Simulation summary

At the rSCAN level, YAlGe (Cmcm, orthorhombic) (remark: doubtful: it includes the strain energy of another functional's geometry) shows a formation energy of -0.74 eV per atom.
According to MACE-MPA-0 (machine-learned potential), Mo4NiPtAg2 (Pmm2) (2 + 2 superlattice) has a formation energy of 0.23 eV per atom.
According to PBE+D3(BJ), VSnSe4 (P-3m1, trigonal) has a formation energy of -0.45 eV per atom.
According to PBEsol, Co2NiPdSi3Ge (Pm, monoclinic) (m/n superlattice, m = 1, n = 1) (remark: doubtful: it includes the strain energy of another functional's geometry) has a formation energy of -0.52 eV per atom.
According to MACE-MPA-0 (machine-learned potential), Pd2Fe2CoPtNi2 (Pmmm, orthorhombic) (m/n superlattice, m = 1, n = 1) has a formation energy of -0.08 eV per atom.
At the SevenNet-l3i5 (machine-learned potential) level, CsCl-type MgAu shows a formation energy of -0.62 eV per atom.
At the PBE level, Fe2CoNiB4 (Pmm2) (1 + 1 superlattice) (remark: doubtful: it includes the strain energy of another functional's geometry) shows a formation energy of -0.36 eV per atom.
According to r²SCAN, TiWSe4 (P-6m2, hexagonal) (remark: doubtful: it includes the strain energy of another functional's geometry) has a formation energy of -0.87 eV per atom.
According to PBE+D3(BJ), CdHgZn2S4 (P3m1, trigonal) (m/n superlattice, m = 1, n = 1) has a formation energy of -0.61 eV per atom.
According to PBE, Sc2TaNbO8 (Cmmm, orthorhombic) (m/n superlattice, m = 2, n = 2) has a formation energy of -3.11 eV per atom.
At the optB88-vdW level, HfTiZr2N4 (Pmm2, orthorhombic) (m/n superlattice, m = 1, n = 1) (remark: doubtful: it includes the strain energy of another functional's geometry) shows a formation energy of -1.86 eV per atom.
At the PBE+D3(BJ) level, WMoSe4 (P-6m2) shows a formation energy of -0.62 eV per atom.
According to PBE+D3, Li4BaNaSi2 (Pmm2) (1 + 1 superlattice) (remark: doubtful: it includes the strain energy of another functional's geometry) has a formation energy of -0.19 eV per atom.
At the PBE level, Co2PdPtNi2 (P3m1, trigonal) (m/n superlattice, m = 1, n = 1) (remark: doubtful: it includes the strain energy of another functional's geometry) shows a formation energy of 0.06 eV per atom.
According to PBE, Mg3O2S (P-3m1, trigonal) (remark: doubtful: it includes the strain energy of another functional's geometry) has a formation energy of -2.09 eV per atom.
According to RPBE, MnP-type RhGe (remark: doubtful: it includes the strain energy of another functional's geometry) has a formation energy of -0.49 eV per atom. In the lab, RhGe (Pnma) shows a formation enthalpy of -110 kJ/mol, or -0.59 eV per atom (by direct synthesis calorimetry).